Within PBE, Ag2Co2AlGaO6 [Pmm2] (remark: not the ground state) is found to have an electronic DOS in a window of about ±0.4 eV centered on the Fermi energy of 0.348 states/eV per atom, a spin polarisation in the vicinity of the Fermi level of -89.80 % and a maximum atom-resolved spin moment of 2.381 μB.

Hg1 Pt2 Te3 [P3̄m1] (-3% (0001) biaxial strain, out-of-plane dimension fixed) was studied in LDA, where its electronic DOS in a window of about ±0.4 eV centered on the Fermi energy equals 0.225 states/eV per atom.

Within r²SCAN+rVV10, WS3 [P6/mmm] is found to have an electronic DOS in a window of about ±0.4 eV centered on the Fermi energy of 0.500 states/eV per atom.

Within PBEsol, Fe2Nb [P63/mmc] (on the lattice of Fe2Mo) is found to have an electronic DOS in a window of about ±0.4 eV centered on the Fermi energy of 1.253 states/eV per atom and a maximum atom-resolved spin moment of 0.500 μB.

ordered Zr₀.₅Ti₀.₅Si₂ [C2/m] was studied in PBE, where its electronic DOS in a window of about ±0.4 eV centered on the Fermi energy equals 0.270 states/eV per atom.

ordered W₀.₅Mo₀.₅S₂ [Pm] ((001) in-plane biaxial strain of +1.2%) was studied in PBE+D3(BJ), where its electronic DOS in a window of about ±0.4 eV centered on the Fermi energy equals 0.316 states/eV per atom, its strain energy equals 3.281 meV/atom and its direction-averaged in-plane stress σip (positive for tension) equals 2.312 GPa.

Within RPBE, ordered W₀.₁₂₅Mo₀.₈₇₅N [P3m1] is found to have an electronic DOS in a window of about ±0.4 eV centered on the Fermi energy of 0.403 states/eV per atom.

Within LDA, MnFe4B2P [I4/mcm] (-4.5% biaxial strain in the (100) plane, other dimensions held) is found to have an electronic DOS in a window of about ±0.4 eV centered on the Fermi energy of 1.133 states/eV per atom, a spin polarisation in the vicinity of the Fermi level of -6.93 % and a maximum atom-resolved spin moment of 1.045 μB.

Within PBE, Ni4B3 [C2/c] (-3% biaxial strain in the (100) plane) is found to have an electronic DOS in a window of about ±0.4 eV centered on the Fermi energy of 0.445 states/eV per atom, a strain energy of 18.47 meV/atom and a direction-averaged in-plane stress σip (positive for tension) of -12.31 GPa.

Fe2GeN4 [Fd-3m] was studied in PBEsol, where its electronic DOS in a window of about ±0.4 eV centered on the Fermi energy equals 0.530 states/eV per atom, its spin polarisation in the vicinity of the Fermi level equals -62.70 % and its maximum atom-resolved spin moment equals 1.641 μB.

Within LDA, N3 Ti2 Zr1 [P3̄m1] (lattice fixed to that of Hf₂ZrN₃) is found to have an electronic DOS in a window of about ±0.4 eV centered on the Fermi energy of 0.447 states/eV per atom.

Within PBEsol, Co6 Ge6 Mg1 [P6/mmm] ((101̄0) in-plane biaxial strain of +0.5%) is found to have an electronic DOS in a window of about ±0.4 eV centered on the Fermi energy of 0.580 states/eV per atom, a strain energy of 0.806 meV/atom and a direction-averaged in-plane stress σip (positive for tension) of 1.944 GPa.

Within PBE, W6MoN7 [Cm] is found to have an electronic DOS in a window of about ±0.4 eV centered on the Fermi energy of 0.529 states/eV per atom.

B2 Fe3 Ni1 [Cmcm] ((001) in-plane biaxial strain of -1%) was studied in LDA, where its electronic DOS in a window of about ±0.4 eV centered on the Fermi energy equals 0.721 states/eV per atom, its spin polarisation in the vicinity of the Fermi level equals -25.29 % and its maximum atom-resolved spin moment equals 2.149 μB.

B1 hafnium nitride was studied in PBEsol, where its electronic DOS in a window of about ±0.4 eV centered on the Fermi energy equals 0.300 states/eV per atom.

L10 PdAu [P4/mmm] was studied in LAK, where its electronic DOS in a window of about ±0.4 eV centered on the Fermi energy equals 0.573 states/eV per atom.

Within r2SCAN, O4 V1 W1 [Pc] is found to have an electronic DOS in a window of about ±0.4 eV centered on the Fermi energy of 0.162 states/eV per atom, a spin polarisation in the vicinity of the Fermi level of -71.15 % and a maximum atom-resolved spin moment of 1.763 μB.

Within LDA, Ge3 La5 [P6₃/mcm] is found to have an electronic DOS in a window of about ±0.4 eV centered on the Fermi energy of 1.050 states/eV per atom.

Within r2SCAN, CrS₂ (chromium disulfide) [Fd3̄m] (initial space group R3̄m) is found to have an electronic DOS in a window of about ±0.4 eV centered on the Fermi energy of 0.536 states/eV per atom, a spin polarisation in the vicinity of the Fermi level of 69.06 % and a maximum atom-resolved spin moment of 2.553 μB.

Within rVV10, V2Pt3SSe9 [P3m1] is found to have an electronic DOS in a window of about ±0.4 eV centered on the Fermi energy of 0.480 states/eV per atom, a spin polarisation in the vicinity of the Fermi level of 63.45 % and a maximum atom-resolved spin moment of 1.421 μB.

Hf2 O8 Ti1 W1 [Pm] was studied in PBEsol, where its electronic DOS in a window of about ±0.4 eV centered on the Fermi energy equals 0.354 states/eV per atom, its spin polarisation in the vicinity of the Fermi level equals 25.83 % and its maximum atom-resolved spin moment equals 0.350 μB.

In1 Se4 V1 [Pmn2₁] ((001) in-plane biaxial strain of +0.8%) was studied in PBE+D3(BJ) (remark: doubtful: the average over energy may be far from the value at the Fermi level itself, and can even change the other way), where its electronic DOS in a window of about ±0.4 eV centered on the Fermi energy equals 0.576 states/eV per atom.

Within MS2, Se1 Ta3 Te7 W1 [Pm] is found to have an electronic DOS in a window of about ±0.4 eV centered on the Fermi energy of 0.516 states/eV per atom.

Within vdW-DF2, ordered CuS₀.₅Se₀.₅ [P3m1] is found to have an electronic DOS in a window of about ±0.4 eV centered on the Fermi energy of 0.304 states/eV per atom.

Within r²SCAN+rVV10, I1 P1 Ta1 [P6̄m2] is found to have an electronic DOS in a window of about ±0.4 eV centered on the Fermi energy of 0.546 states/eV per atom.

Within PBE, Al1 Mn2 Nb1 [Fm3̄m] (ferromagnetic (111) planes stacked antiferromagnetically) is found to have an electronic DOS in a window of about ±0.4 eV centered on the Fermi energy of 1.331 states/eV per atom, a maximum atom-resolved spin moment of 0.000 μB and an energy referenced to the solution from a ferromagnetic initial guess of 115.2 meV per Mn atom.

Within PBEsol, Al1 C1 Ta1 Zr1 [P3̄m1] is found to have an electronic DOS in a window of about ±0.4 eV centered on the Fermi energy of 0.363 states/eV per atom.

Within PBEsol, Al1 Ga3 N3 P1 [P3m1] (shear strain of +4.5% between the [112̄0] and [11̄00] directions) is found to have an electronic DOS in a window of about ±0.4 eV centered on the Fermi energy of 0.065 states/eV per atom, a strain energy of 6.487 meV/atom and a τ_shear of 3.656 GPa.

Within r²SCAN+rVV10, Hf4 S2 Se3 Te3 [P3m1] (remark: doubtful) is found to have an electronic DOS in a window of about ±0.4 eV centered on the Fermi energy of 0.138 states/eV per atom.

Within PBE, In1 Mn1 O3 [Pnma] is found to have an electronic DOS in a window of about ±0.4 eV centered on the Fermi energy of 0.201 states/eV per atom, a spin polarisation in the vicinity of the Fermi level of 61.39 % and a maximum atom-resolved spin moment of 3.657 μB. When In1 Mn1 O3 (P63cm) is measured, the ordered moment is 3.25 μB (for Mn, at 1.5 K, by neutron diffraction, on a powder).

Within LAK, B1 In1 N2 [R32] (remark: doubtful) is found to have an electronic DOS in a window of about ±0.4 eV centered on the Fermi energy of 0.113 states/eV per atom.

N6 Nb2 V3 Zr1 [P3m1] was studied in RPBE, where its electronic DOS in a window of about ±0.4 eV centered on the Fermi energy equals 0.426 states/eV per atom.